W2NbCrN4 (space group P3m1); CHGNet 0.3.0 (machine-learned potential); volume: 10.1 Å³/atom
MgO; DFT (PBE) (remark: without LO-TO splitting); top optical phonon: 373 cm-1; vs measured: highest zone-centre phonon 396.5 cm⁻¹ (rocksalt, single crystal, 295 K, infrared reflectance)
Mg3Cd5Te8 (space group #8); DFT (PBE); mean distance from the Mg site to its 4 nearest neighbours: 2.821 Å
Cd5SeTe4 (space group #82), uniaxially strained by +1.5% along [110]; DFT-LDA; volume: 32.3 Å³/atom
Mo2TiZrSi4 (space group #25); WC; density of states within about 0.2 eV of the Fermi level: 0.559 states/eV per atom
SnTiBa2O6 (space group #123), under biaxial strain of -2% in the (110) plane; DFT (PBE); volume: 13.5 Å³/atom
hcp Nb; DFT (PBE); volume: 18.6 Å³/atom; vs measured: Nb (Im-3m): volume 17.98 Å³/atom (diffraction)
ZnSiN2 (space group P21/c); rSCAN; theoretical band gap: 3.43 eV